{"compound": "tetragonal Sr₂AlO₃Br", "space_group": "P4/nmm", "method": "HSE06 hybrid DFT", "calculated electronic band gap [eV]": 5.2}
{"compound": "monoclinic Ca₃Al₂P₄", "space_group": "C2/c", "method": "HSE06 with spin-orbit coupling", "calculated electronic band gap [eV]": 1.9}
{"compound": "tetragonal LaAsO₄", "space_group": "I4₁/a", "method": "HSE06 hybrid DFT", "calculated electronic band gap [eV]": 6.3}
{"compound": "orthorhombic Ag₂CdSiS₄", "space_group": "Pmn2₁", "experiment": "band gap 2.56 eV (powder, diffuse reflectance)", "method": "HSEsol", "calculated electronic band gap [eV]": 2.2}
{"compound": "monoclinic Sc₃SbTe₂", "space_group": "C2/m", "method": "r2SCAN+rVV10", "calculated electronic band gap [eV]": 0.0}
{"compound": "rhombohedral Sr₃Ga₂O₆", "space_group": "R-3c", "method": "HSEsol", "calculated electronic band gap [eV]": 4.6}
{"compound": "Aurivillius-phase SrBi2Ta2O9", "space_group": "Cmc21", "experiment": "band gap 3.94 eV (photoconductivity)", "method": "DD-r2SCANH with spin-orbit coupling", "calculated electronic band gap [eV]": 4.4}
{"compound": "monoclinic Ti₈Si", "space_group": "C2/m", "method": "DFT (PBEsol)", "calculated electronic band gap [eV]": 0.0}
{"compound": "orthorhombic Li₄GeO₄", "space_group": "Cmcm", "method": "HSE06 hybrid DFT", "calculated electronic band gap [eV]": 6.2}
{"compound": "InGaGeS", "space_group": "I212121", "method": "HSE06 hybrid DFT", "calculated electronic band gap [eV]": 0.9}
{"compound": "monoclinic La₆Au₂N", "space_group": "P2₁/c", "method": "r2SCAN meta-GGA", "calculated electronic band gap [eV]": 0.0}
{"compound": "LaGaOS2", "space_group": "Pbcm", "experiment": "band gap 3.0 eV (diffuse reflectance)", "method": "HSE06 hybrid DFT", "calculated electronic band gap [eV]": 3.0}
{"compound": "DyNbO4", "space_group": "C2/c", "experiment": "optical gap 4.93 eV (from a fit with excitons, not a Tauc plot, at room temperature, by diffuse reflectance, on a powder)", "method": "HSE06 hybrid DFT", "remark": "4f levels left out", "calculated electronic band gap [eV]": 5.3}
{"compound": "tetragonal AgCuCdSiS₄", "space_group": "I-4", "method": "DD-r2SCANH with spin-orbit coupling", "calculated electronic band gap [eV]": 2.4}
{"compound": "orthorhombic Cu₂SiTe₂Se", "space_group": "Imm2", "method": "r2SCAN+rVV10", "calculated electronic band gap [eV]": 0.0}
{"compound": "Sm₂Pt₂O₇ pyrochlore", "method": "HSE06 hybrid DFT", "remark": "4f levels left out", "calculated electronic band gap [eV]": 2.8}
{"compound": "tetragonal Ag₂ZnSiTe₄", "space_group": "I-4", "method": "r2SCAN+rVV10", "calculated electronic band gap [eV]": 1.1}
{"compound": "orthorhombic GdTl₂", "space_group": "Cmmm", "method": "r2SCAN meta-GGA", "calculated electronic band gap [eV]": 0.0}
{"compound": "orthorhombic Cs₂SnTe₄", "space_group": "Pnma", "method": "HSE06 hybrid DFT", "calculated electronic band gap [eV]": 1.2}
{"compound": "triclinic Y₁₆TaMo₁₅O₄₈", "space_group": "P-1", "method": "r2SCAN+U", "calculated electronic band gap [eV]": 1.0}
{"compound": "CaHo2ZrN4", "space_group": "Fmm2", "method": "HSE06 hybrid DFT", "remark": "4f levels left out", "calculated electronic band gap [eV]": 1.8}
{"compound": "monoclinic CaYBiSe₄", "space_group": "P2/m", "method": "HSE06 hybrid DFT", "calculated electronic band gap [eV]": 1.7}
{"compound": "olivine Mg₂SiO₄", "experiment": "optical gap 8.4 eV (optical absorption and reflectivity)", "method": "HSE06 hybrid DFT", "calculated electronic band gap [eV]": 6.7}
{"compound": "Cu2MgSnTe4", "space_group": "I-42m", "method": "DD-RSH-CAM with spin-orbit coupling", "calculated electronic band gap [eV]": 0.9}